With r2SCAN, we obtain for CsBF4 (P42/nmc, No. 137) an atomic volume of 18.4 Å^3/atom. As measured, CsBF4 (Pnma) has a volume of 18.12 Å³/atom (diffraction).
Calculations on La2Os2I (P63/mmc) with r2SCAN+rVV10 yield a ΔEf of -0.67 eV atom⁻¹.
Calculations on Mn2V2O9 (Immm, No. 71) with r2SCAN+U yield a ΔEf of -1.89 eV atom⁻¹.
With r2SCAN+D4, we obtain for CH3SCl3 (P-1, No. 2) a ΔEf of -0.28 eV atom⁻¹.
Calculations on o-ZrRuP with r2SCAN yield an atomic volume of 15.3 Å^3/atom.
Calculations on La4Y7Mg7Cu2 (P4mm) with r2SCAN yield a ΔEf of -0.10 eV atom⁻¹.
With a constant relaxation time in r2SCAN with spin-orbit coupling, we obtain for chalcopyrite CuGaSe2 (temperature: 300, doping: 20) a p-type Seebeck coefficient S (CRTA, p = 10²⁰ cm⁻³, T = 300 K) of 148 μV K⁻¹.
With r2SCAN, we obtain for CaIrO4 (P21/c) a computed direct gap Eg^dir of 0.11 eV.
Calculations on Zr2MnGe2 (P4/mbm, No. 127) with r2SCAN yield an atomic volume of 18.0 Å^3/atom.
Calculations on CsAuGa (I-42m, No. 121) with r2SCAN yield a theoretical density of 6.41 g cm⁻³, an energy relative to competing phases of 131 meV per atom and an atomization energy per atom of 2.53 eV atom⁻¹.
Calculations on NiMn2Cl6 (Pnnm, No. 58) with r2SCAN+U yield a ΔEf of -1.40 eV atom⁻¹.
Calculations on Au(AsF6)F2 (P-1, No. 2) with r2SCAN+D4 yield a ΔEf of -1.77 eV atom⁻¹.
With r2SCAN+D4, we obtain for GePH6Cl (R3m) a ΔEf of -0.14 eV atom⁻¹.
With r2SCAN, we obtain for HfNbC2 (R-3m, No. 166) a theoretical density of 10.38 g cm⁻³, an energy relative to competing phases of -17 meV per atom, an atomization energy per atom of 7.89 eV atom⁻¹ and an electronic density of states at the Fermi level N(EF) of 0.31 per eV per atom.
With r2SCAN, we obtain for RbCuF3 (Pbam, No. 55) a max. atomic moment of 0.72 μB, a saturation magnetization of 0.00 T and an energy gain of the FM state over the most stable alternative spin configuration of -32 meV per magnetic atom.
With HSE06, we obtain for RbTaF6 (R-3m) a computed E_gap of 8.44 eV.
With r2SCAN+rVV10, we obtain for KPb2BiO6 (C2/m, No. 12) a theoretical density of 6.48 g cm⁻³, an energy relative to competing phases of 132 meV per atom and an atomization energy per atom of 3.82 eV atom⁻¹.
With PBE, we obtain for LiCuAl2S4 (Pc) an atomic volume of 19.4 Å^3/atom.
Calculations on YMnGe (P4/nmm, No. 129) with r2SCAN yield a theoretical density of 5.98 g cm⁻³, an energy relative to competing phases of -48 meV per atom, an atomization energy per atom of 4.46 eV atom⁻¹ and an electronic density of states at the Fermi level N(EF) of 0.25 per eV per atom.
With PBE, we obtain for the (211) B2 CuBe surface a specific surface energy of 1.97 J/m².
Calculations on K2PdH2 (Immm) with PBE yield a theoretical density of 3.27 g cm⁻³, an energy relative to competing phases of 237 meV per atom, an atomization energy per atom of 2.02 eV atom⁻¹ and an electronic density of states at the Fermi level N(EF) of 0.22 per eV per atom.
With r2SCAN, we obtain for Th2Mn3C2As2 (I4/mmm, No. 139) an atomic volume of 17.1 Å^3/atom.
With r2SCAN, we obtain for TaCo2B4 (P42/nmc) a ΔEf of -0.46 eV atom⁻¹.
With r2SCAN+rVV10, we obtain for CsAuO (Cmcm) a theoretical density of 6.55 g cm⁻³, an energy relative to competing phases of 56 meV per atom and an atomization energy per atom of 3.35 eV atom⁻¹. Measurements on CsAuO (tetragonal, KAgO type, I-4) find a density of 7.21 g/cm³ (X-ray).